First-principles data

| Compound | Symmetry | System | lab value | Method | Volume [Å^3/atom] |
|---|---|---|---|---|---|
| ordered Ta1.5Nb0.5W | #65 | - | - | PET-OMat-S (machine-learned potential) | 17.4 |
| Al2SSe2 | #109 | - | - | TM | 26.3 |
| Ba2CoZnSe6 | #225 | - | - | MACE-MPA-0 (machine-learned potential) | 25.0 |
| CsKZn2Sb2 | P-3m1 | - | - | PBEsol+D3 | 32.2 |
| ordered Ta0.5Nb0.5As | #44 | -1.2% equibiaxial strain in (001) | - | r2SCAN | 17.3 |
| CoCu4In | #216 | -0.8% equibiaxial strain in (001) | - | PBEsol | 12.8 |
| CaPt6B2 | P6/mmm | - | - | PET-OMAD-S (machine-learned potential) | 16.1 |
| ZrNi4S4 | #121 | - | - | HSE06 | 16.5 |
| Ru2CuAl6 | #12 | ordered C2/m structure | - | MACE-MPA-0 (machine-learned potential) | 16.8 |
| Zr4Co3NiSi4 | #121 | +1.5% equibiaxial strain in (001) | - | PBEsol | 16.2 |
| AlB2N3 | P63mc | - | - | PBEsol | 7.4 |
| La2Bi4O8BrCl | #139 | - | - | r2SCAN | 18.2 |
| V2Pd3Au3 | Fmmm | - | - | PBEsol | 15.3 |
| V4SnC2Se | P-6m2 | - | - | r2SCAN | 12.9 |
| Ti2Ag3 | P4/nmm | - | - | r2SCAN | 16.9 |
| RbKAuP | P21/m | - | - | HSE06 | 30.2 |
| GaAl3N2P2 | #156 | -1.5% equibiaxial strain in (11-20) | - | PBEsol | 15.0 |
| RbLiSiF6 | P312 | - | - | PET-MAD-S 1.6 (machine-learned potential) | 14.5 |
| LiS | P63/mmc | +1.5% biaxial strain in the (0001) plane | - | PET-OMat-S (machine-learned potential) | 16.8 |
| TiWO5 | #8 | - | - | r2SCAN | 13.2 |
| VMnFeGa | #216 | [111] axis strained uniaxially by +2.4% | - | rVV10 | 12.2 |
| C30H15IN9 | #1 | external pressure of 1 GPa | C30H15IN9 (P1) at ambient pressure: volume 12.37 Å³/atom (298 K, diffraction) | rVV10 | 11.1 |
| TiNiCu4Al2 | #47 | -2% equibiaxial strain in (010) | - | EAM (force field) | 13.7 |
| Hf2TiS4Se2 | #8 | -0.5% equibiaxial strain in (001) | - | HSE06+D3 | 22.4 |
| ordered PbS0.5Te0.5 | #70 | ordered I-4m2 structure | - | r2SCAN | 31.0 |
| Fe4GaAlN2 | P-6m2 | - | - | optPBE-vdW | 10.6 |
| RhSn2 | #64 | - | RhSn2 (I4/mcm): volume 19.25 Å³/atom (diffraction) | HSE12 | 20.1 |
| La2Y2In2O | #139 | - | - | SevenNet-l3i5 (machine-learned potential) | 27.4 |
| B8 aluminum arsenide | - | [0001] axis strained uniaxially by -1% | unstrained AlAs (F-43m): volume 22.67 Å³/atom (diffraction) | HSEsol+SOC | 17.6 |
| ZrFe2Ge | #225 | - | - | vdW-DF | 14.1 |
| HgAg4 | Immm | - | - | r2SCAN | 18.2 |
| WO2 | Pbcn | - | WO2 (P21/c): volume 11.09 Å³/atom (diffraction) | r2SCAN | 11.0 |